According to DFT-r2SCAN, Hf₃NbO₈ (hafnium niobium oxide) (space group Amm2) (remark: doubtful: the average over energy may be far from the value at the Fermi level itself, and can even change the other way) has a N(E) within ~0.4 eV of EF of 0.307 states/eV per atom.
According to DFT (LDA), rock-salt titanium nitride has a volume of 9 Å³ per atom. Experiment gives TiN (Fm-3m) a volume of 9.51 Å³/atom (diffraction).
At the GFN1-xTB (tight binding) level, NbMoS₂Se₂ (space group P-6m2) shows a N(E) within ~0.2 eV of EF of 0.761 states/eV per atom, a GH of 15.45 GPa, a Hill Young's modulus EH of 41.86 GPa, an elastic modulus C11 of 99.39 GPa, an elastic modulus C12 of 39.81 GPa and an elastic modulus C13 of 13.63 GPa.
According to DFT-PBEsol, corundum vanadium(III) oxide (remark: not the ground state) has a crystallographic density Dx of 5.271 g/cm3, a mean distance to the closest neighbouring atom of 1.945 Å, a lattice parameter a of 4.813 Å, a c-axis lattice parameter of 14.12 Å and an avg. NN distance at the V site (6 neighbors) of 1.984 Å. Experimentally, it has a density of 4.87 g/cm³ (corundum, given as specific gravity) and a = 4.954, c = 14.008 Å (karelianite).
At the DFT-PBEsol level, MgHg3S4 (space group Pm) (remark: doubtful: the gap is so narrow that the bands may be inverted) shows an electron effective mass of 0.04 m_e.
At the optB88-vdW level, In₃AlN₄ (indium aluminum nitride) (space group Cm) shows a calculated VBM–CBM gap of 0.3 eV.
At the DFT-PBEsol level, BaCaFeH₆ (barium calcium iron hydride) (space group F-43m) shows an electron effective mass of 1.31 m_e.
At the rev-vdW-DF2 level, SnGe (tin germanide) (space group R-3m) shows a DOS at the Fermi level of 0.183 states/eV per atom, a GH of 20.04 GPa, a Hill Young's modulus EH of 51.55 GPa, an elastic modulus C11 of 65.21 GPa, an elastic modulus C12 of 28.49 GPa and an elastic modulus C13 of 24.16 GPa.
At the DFT-PBEsol level, InAlO₃ (indium aluminum oxide) (space group R32) ([0001] axis strained uniaxially by +2.25%) shows a wavenumber of the lowest-lying optical phonon at the Brillouin zone centre (negative if imaginary) of 149.9 1/cm, a direction-averaged optical dielectric constant of 4.132, a n_avg (long-wavelength limit, mean over directions) of 2.033 and an optical anisotropy Δn (ne − no) of -0.063.
At the MACE-MPA-0 (machine-learned potential) level, Sn₅SiC₆ (space group P31m) shows a volume of 15 Å³ per atom.
According to PET-MAD-S 1.6 (machine-learned potential), intermetallic AgCu₂Pb (space group F-43m) has a volume of 17 Å³ per atom.
At the PET-OMat-S (machine-learned potential) level, fcc platinum shows a compression modulus of 250 GPa. When it is measured, the bulk modulus is 276 GPa (fcc).